Ba$_{4}$Zr$_{3}$O$_{10}$ in #139 by PBEsol → volume 15.4 Å³/atom
Cu2CdTiSe2Te2 in Fmm2 by PET-MAD-S 1.6 (machine-learned potential) → bulk modulus 58 GPa
Fe$_{3}$Ge$_{2}$ in #166, ++− spin pattern by LDA → net moment 0.03 μB/atom; vs experiment: Fe1.5Ge (alloy, Ni2In type, P63/mmc): saturation moment per atom 0.84 μB
Mo$_{3}$ZrS$_{7}$Te in #6 by rev-vdW-DF2 → volume 19.7 Å³/atom
GeSi$_{5}$ in #164, +2% strain applied along the [0001] axis by CHGNet 0.3.0 (machine-learned potential) (remark: without LO-TO splitting) → top optical phonon 400 cm-1
Rb$_{3}$OsS$_{4}$ in #139 by HSE06 → largest spin moment on one atom 0.814 μB
CeBiTe in P4/nmm, -1.5% biaxial strain in the (100) plane by MACE-MPA-0 (machine-learned potential) → energy relative to the unstrained cell 3.319 meV/atom, mean in-plane stress, positive in tension -1.125 GPa
Ga4PAs3 in Amm2 by rSCAN → calculated smallest direct gap 1.164 eV; vs experiment: Ga4PAs3 (alloy, F-43m): band gap 1.72 eV (film, photoluminescence)
CuAlSnSe$_{4}$ in #74 by PBEsol → energy of formation -0.51 eV/atom
In$_{2}$ScAlO$_{6}$ in #12 by PBEsol → mean electronic relative permittivity 4.955, long-wavelength refractive index (mean over directions) 2.226
CaPb$_{2}$Te$_{2}$Se in #71 by PBEsol (remark: without LO-TO splitting) → top optical phonon 181 cm-1
KPrO$_{2}$ in #166 by PBEsol → lattice constant a 3.578 Å, lattice constant c 18.49 Å, density 5.152 g/cm³, mean distance to the nearest neighbour 2.485 Å; vs experiment: a = 3.64, c = 18.65 Å